Q: What does PBEsol give for neutral Vac(P) in TiP (Fm-3m) (cell size N_atoms = 32)?
A: The avg. 1NN radial relaxation around the defect (+ outward, − inward) is 0.143 Å and the largest displacement of a host atom is 0.143 Å.

Q: What does PBEsol give for the (11-20) surface of CoAg (P-6m2) (6.7 Å film)?
A: The magnetic moment is 0.86 Bohr magnetons per atom.

Task: estimate the LDA result for a sheet of Mo2TeS3.
Answer: E_vac − E_CBM 4.19 eV

As measured, MoSe2 (R3m) has an optical gap of 1.54 eV (nanostructure, 1 layer, photoluminescence).
Q: What does HSE06@PBE give for a sheet of 3R-MoSe2 (R3m) (4 layers)?
A: The theoretical electronic band gap is 1.40 eV.

Q: What does HSE06 give for a (010)-oriented surface of Sc4AlInN6 (Cmmm) (slab thickness = 20.2 Å)?
A: The E_vac − E_CBM is 2.92 eV.

Q: What does PBEsol give for the (11-20) surface of Mg2Cd3Te5 (R3m) (9.2 Å film)?
A: The surface energy γ is 0.30 J/m².

Q: What does PBEsol give for neutral Co(Ni) in Ru2CoNiAl4 (R-3m) (cell size N_atoms = 32)?
A: The D(E) averaged from about 0.4 eV below to about 0.4 eV above EF is 0.298 states/eV per atom.

Q: What does PBEsol give for the (11-20) surface of CdZn4Se5 (R3m) (4.0 Å film)?
A: The ionization potential is 5.80 eV.

Task: estimate the PBE result for Si3Ge2Sn (Imm2) (remark: doubtful: the gap is so narrow that the bands may be inverted).
Answer: electron effective mass 0.13 m₀

Q: What does r2SCAN give for neutral Va(O) (site 2 of 3) in Ti3VO8 (Cmmm) (vs. pure elements, 24 atoms/cell) (remark: doubtful: it includes the strain energy of another functional's geometry)?
A: The ΔEf is 4.39 eV.

Q: What does TPSS give for a neutral S-on-Se antisite in ZrWS3Se (P3m1) (24-atom cell, from the pure elements) (remark: doubtful: it includes the strain energy of another functional's geometry)?
A: The ΔEf is -0.44 eV.

Task: estimate the HSE06@PBE result for NaLiY2Se4 (C2/m).
Answer: theoretical minimum direct energy gap 2.821 eV

Task: estimate the PBEsol result for Mn(Fe) in CuAl2-type Fe2B (1 in every 16 substituted).
Answer: substitution energy E_sub -0.03 eV

Q: What does PET-MAD-S 1.6 (machine-learned potential) give for PbSn4 (I-4m2)?
A: The frequency of the lowest Γ-point optical mode (negative values denote imaginary frequencies) is 24.63 1/cm.

Task: estimate the PBE result for C(N) in delta′-Ti2N (I4_1/amd) (C doping level: 25%).
Answer: D(E) averaged from about 0.4 eV below to about 0.4 eV above EF 0.508 states/eV per atom

Q: What does LDA give for a (110)-oriented surface of Co2NiSi6 (Immm) (slab thickness = 9.2 Å)?
A: The average distance from each atom to its closest neighbor is 2.277 Å, the geometric slab thickness excluding atomic radii is 7.574 Å and the shortest nearest-neighbor distance is 2.253 Å.

In the lab, SnSe (alpha phase monolayer, staggered black-phosphorus type, Pnma) shows a band gap of 2.12 eV (monolayer, film, 4.2 K, scanning tunneling spectroscopy).
Task: estimate the HSE06@PBE result for a free-standing 2D crystal of alpha-SnSe (Pnma) (4-layer slab) (remark: doubtful: the step to a band edge, which was taken from another method's bands, may not hold here).
Answer: theoretical electronic band gap 1.17 eV

When Ti (P63/mmc) is measured, the mean surface energy is 1.7 J/m².
Q: What does LDA give for a (111)-oriented surface of fcc Ti (slab thickness = 4.7 Å) (remark: doubtful: it includes the strain energy of another functional's geometry)?
A: The surface energy γ is 1.93 J/m².

Task: estimate the PBE+D3(BJ) result for a sheet of Zr3SnS8 (P-3m1) (3 layers) (remark: doubtful).
Answer: vacuum work function 6.47 eV

Q: What does PBE give for a (100)-oriented surface of Sc2O3 (C2/m) (slab thickness = 11.3 Å)?
A: The E_vac − E_CBM is 2.56 eV.

Q: What does PBE give for I substituting for S (next to 6 Pb) in Pb3SnS4 (P4/mmm) (25% I)?
A: The lattice parameter a is 4.402 Å, the cell parameter along the c axis is 12.38 Å, the mean dopant-site bond length (CN = 6) is 3.215 Å and the change in cell volume per atom is 12.68 %.

Q: What does PET-OMat-S (machine-learned potential) give for a (11-20)-oriented surface of CuPt-ordered In2PAs (slab thickness = 8.5 Å)?
A: The surface energy γ is 0.49 J/m².

Task: estimate the LDA result for KO3Cl phase II.
Answer: directional harmonic mean hole mass ⟨1/mh*⟩⁻¹ 1.813 m₀

Task: estimate the PBE+U result for a (100)-oriented surface of ZnSiO3 (C2/m) (slab thickness = 17.8 Å) (remark: doubtful: it includes the strain energy of another functional's geometry).
Answer: surface energy γ 1.90 J/m²